First-principles data

Q: What does WC give for Ta2MoN3 in R32, No. 155?
A: The density of states N(E) averaged over approximately EF ± 0.2 eV is 0.393 states/eV per atom.

Q: What does HISS give for Sr2ScLaIr in P4/mmm, No. 123?
A: The volume is 38.2 Å^3/atom.

Q: What does PBEsol give for Na2ScO6I in R-3, No. 148?
A: The static dielectric constant κ is 21.9.

Task: estimate the PBEsol result for Zn2ZrO4 in Pbam.
Answer: minimum optical phonon frequency ω_min at the Γ point (imaginary modes negative) 57.03 1/cm, average high-frequency dielectric constant 4.849, mean phonon thermal conductivity κph at a temperature of 300 K 7.923 W/mK, direction-averaged lattice contribution to the thermal conductivity at 300 K with every element isotopically pure 8.049 W/mK and mean long-wavelength refractive index 2.202

Q: What does LDA give for Zn5Cu4 in I4/mmm, No. 139 (under 16 GPa pressure)?
A: The density of states N(E) averaged over approximately EF ± 0.2 eV is 0.205 states/eV per atom.

Q: What does EAM (force field) give for Ta4CuAg2 in Cmmm, No. 65?
A: The volume is 17.5 Å^3/atom.

Q: What does MACE-MPA-0 (machine-learned potential) give for Sr2IrSnN2 in Pmmm, No. 47?
A: The polycrystalline shear modulus in the Voigt-Reuss-Hill approximation is 33.01 GPa, the E_VRH is 83.85 GPa, the Poisson's ratio from the Hill-averaged bulk and shear moduli is 0.270, the speed of sound (longitudinal, polycrystalline) is 3.854 km/s, the polycrystalline transverse sound velocity is 2.163 km/s and the Debye characteristic temperature from elastic data is 263.3 K.

Task: estimate the HSE06 result for Cs2RbAlF6 in Fm-3m, No. 225.
Answer: calculated smallest direct gap 9.016 eV

Task: estimate the PET-MAD-S 1.6 (machine-learned potential) result for AuCu4Sn in F-43m, No. 216.
Answer: volume 14.2 Å^3/atom

Q: What does PBEsol give for InAlPAs in Pmm2 (-1.2% biaxial strain in the (010) plane)?
A: The volume is 23.6 Å^3/atom.

Task: estimate the PET-OMat-S (machine-learned potential) result for CsHS in P21/m, No. 11.
Answer: volume 32.4 Å^3/atom

Task: estimate the r²SCAN+SOC result for ScCu4Sn in F-43m, No. 216.
Answer: volume 14.5 Å^3/atom

Q: What does PBEsol give for Ac4N2Se3 in C2/m, No. 12 (in the Ac4N2S3 lattice) (remark: without LO-TO splitting)?
A: The maximum zone-center phonon frequency (no LO-TO splitting) is 537 1/cm.

Task: estimate the PBEsol result for VPt in P4/mmm (+1% uniaxial strain along [001]).
Answer: volume 13.9 Å^3/atom
Measurements on unstrained VPt (P4/mmm) find a volume of 14.08 Å³/atom (diffraction).

Task: estimate the WC result for Pb2TiSnO6 in P4mm.
Answer: directionally averaged hole effective mass (harmonic mean) 0.675 m_e

Q: What does LDA give for Cd2HgZnSe4 in Cm (-0.8% biaxial strain in the (001) plane)?
A: The strain energy is 0.743 meV atom⁻¹ and the avg. in-plane stress (+ = tension) is -0.562 GPa.

Task: estimate the LDA result for TaP in I41md, No. 109.
Answer: minimum optical phonon frequency ω_min at the Γ point (imaginary modes negative) 145.9 1/cm

Q: What does HSE06 give for ZrWGeSi3 in P4mm, No. 99?
A: The volume is 15.2 Å^3/atom.

Q: What does OFR2 give for NbSi in P213, No. 198 (remark: doubtful: it includes the strain energy of another functional's geometry)?
A: The energy relative to the Cmcm phase is 105.3 meV atom⁻¹.

Task: estimate the r²SCAN result for SrRh2As2 in P3221, No. 154 (in the SrRh2P2 lattice).
Answer: average nearest-neighbour interatomic distance 2.454 Å and average distance from the As site to its 4 nearest neighbors 2.352 Å

Task: estimate the HSE06 result for NiPtF6 in R-3, No. 148 (under biaxial strain of +0.75% in the (10-10) plane) (remark: without LO-TO splitting).
Answer: maximum zone-center phonon frequency (no LO-TO splitting) 640 1/cm

Task: estimate the PBEsol result for MgRhPdZn in F-43m, No. 216.
Answer: elastic stiffness constant C44 90.39 GPa, direction-averaged ωp 5.399 eV, ⟨ρλ⟩ (orientational average) 13.96 10⁻¹⁶ Ω m², Poisson's ratio from the Hill-averaged bulk and shear moduli 0.301, speed of sound (longitudinal, polycrystalline) 5.218 km/s and polycrystalline transverse sound velocity 2.783 km/s

Q: What does PBEsol give for HfCuGe in P-6m2, No. 187 (remark: doubtful: it relaxed to a cell whose proportions differ from the given one's by over 8%)?
A: The bulk resistivity × MFP, c direction is 11.58 10⁻¹⁶ Ω m².

Task: estimate the HSE06 result for stannite-type Cu2ZnGeTe4.
Answer: calculated smallest direct gap 0.492 eV

Q: What does PBEsol give for Zr2Co2Ag in Immm, No. 71 (remark: without LO-TO splitting)?
A: The maximum zone-center phonon frequency (no LO-TO splitting) is 280 1/cm.

Task: estimate the r²SCAN result for MgAg2GeS4 in P-42m, No. 111.
Answer: heat of formation -0.63 eV/atom

Task: estimate the PBEsol+SOC result for Fe2IrZn in P4/mmm, No. 123.
Answer: density of states N(E) averaged over approximately EF ± 0.2 eV 0.665 states/eV per atom, maximum site-projected spin moment 2.712 μ_B and highest atom-resolved orbital moment mL in absolute value 0.098 μ_B

Q: What does r²SCAN give for HgTe in F-43m (-1% uniaxial strain along [111])?
A: The volume is 35.4 Å^3/atom.
In experiments on unstrained HgTe (F-43m), the volume is 33.85 Å³/atom (diffraction).

Q: What does HSE12s give for Zn3CoN in P4/mmm, No. 123 (+2% strain applied along the [001] axis)?
A: The maximum site-projected spin moment is 2.250 μ_B.

Task: estimate the LDA result for AgCu5 in P4/mmm (-0.75% uniaxial strain along [110]) (remark: doubtful: the k-mesh, or the interpolation on it, may be too coarse).
Answer: strain energy 0.323 meV atom⁻¹ and stress along the uniaxial loading direction (positive for tension) -0.433 GPa

Task: estimate the HSE06 result for chalcopyrite AgInTe2.
Answer: calculated VBM–CBM gap 0.99 eV
When it is measured, the band gap is 0.96 eV (chalcopyrite).

Q: What does LDA give for BaMgS2O8 in R-3, No. 148?
A: The average high-frequency dielectric constant is 2.765, the mean long-wavelength refractive index is 1.663 and the birefringence (ne − no) is -0.032.